Calculated properties

[r2SCAN+rVV10] AlCdCuAgSe4 (I-4): shear modulus = 13 GPa, Young's modulus = 38 GPa
[r²SCAN] Ta2Ca3Si (P4/nmm): net magnetic moment = 0.00 μB/atom
[r2SCAN+rVV10] NbSe2I2 (C2/m), temperature: 300: lattice thermal conductivity along c at 300 K by the Boltzmann equation in r2SCAN = 0.98 W/(m K)
[r²SCAN] PtRhSi (F-43m): shear modulus = 86 GPa, Young's modulus = 229 GPa
[phonons at Γ and the response to a field (r2SCAN+rVV10)] Au3La3Sb4 (I-43d), temperature: 600, bands: hse06, carriers: holes, doping: 19: static permittivity, as AMSET was given it = 27.9, polar phonon's effective energy = 14 meV
[r²SCAN] (20-25)-oriented Sc2B2C surface (R-3m): surface energy = 2.19 J/m2
[an optimally tuned hybrid with spin-orbit coupling] Ag2ZnSiO4 (Pc): calculated band gap = 3.78 eV
[r²SCAN] (110)-oriented LaSeS surface (P4bm): surface energy = 0.54 J/m2
[HSE] SnSrSe2 (R-3m): assured complexity factor of the holes in HSE06 = 0.9, assured density-of-states mass of the holes in HSE06 = 0.34 mₑ, complexity factor of the electrons in HSE06 = 1.1, electron mass in HSE06, in the lightest direction = 0.19 mₑ, electron mass in HSE06, in the heaviest direction = 0.72 mₑ, least vertical distance from the electrons' band to the next, near its edge, in HSE06 = 1.14 eV
[GGA-PBEsol] scandium monoselenide (P63/mmc): volume = 19.9 Å³/atom; vs expt.: ScSe (Fm-3m): volume = 20.09 Å³/atom (diffraction)
[r²SCAN] Zn2AuRb (R3m): calculated band gap = 0.00 eV
[r2SCAN, intrinsic part, bands filled at 300 K] ZnTa2C (P63/mmc): spin Hall conductivity in r2SCAN = -778 ħ/e S/cm, spin Hall conductivity in r2SCAN with the spin along its own flow = 121 ħ/e S/cm
[the bands' velocities (r2SCAN, with PBEsol's spin-orbit correction)] AlIrSc2 (Fm-3m), spin-orbit: if heavy: plasma energy in r2SCAN = 2.50 eV
[HSE] Au2ZnSiTe4 (I-4): calculated band gap = 0.62 eV
[r2SCAN with the coupling to phonons] V6GeAs (Pm-3), spin-orbit: if heavy: Sommerfeld coefficient γ in r2SCAN, with any correction for spin-orbit coupling = 32.85 mJ/(mol K²)
[r²SCAN] (01-12)-oriented Ti5Al2Ga2CaN10 surface (P3m1): surface energy = 1.99 J/m2